DFT results

FeNiSn (space group F-43m, cubic)
functional: PBEsol+SOC
total magnetic moment per atom: 1.11 μB/atom

MgCdZn₅O₇ (space group R3m, rhombohedral), at 7.5 GPa
functional: r2SCAN
calculated minimum direct band gap: 0.827 eV

tetragonal Mo₂B, +3% biaxial strain in the (100) plane
functional: r2SCAN
mean atomic volume: 12.6 Å3/atom
expt.: unstrained Mo2B (I4/mcm): volume 12.15 Å³/atom (diffraction)

Mn₂Fe₃Sn₃ (space group Pmmm, orthorhombic)
functional: PBEsol
formation energy from the elements: 0.18 eV atom⁻¹